Simulation summary

Calculations on the Zr-Pt-Cu-Al compound Zr3PtCu2Al3 (space group P-62m) with r2SCAN yield a formation energy of -0.71 eV/atom.

Calculations on FeNi6Al (space group P4/mmm) with r2SCAN yield a formation energy of -0.28 eV/atom.

In the lab, LaNi4Al (alloy, P6/mmm) shows a formation enthalpy of -283.2 kJ/mol (298.15 K, solution calorimetry in HCl). With r2SCAN, we obtain for LaNi4Al (space group P-6m2) a formation energy of -0.37 eV/atom.

With r2SCAN, we obtain for the Cu-Ni-Al compound Cu2NiAl (space group P4/mmm) a formation energy of -0.29 eV/atom.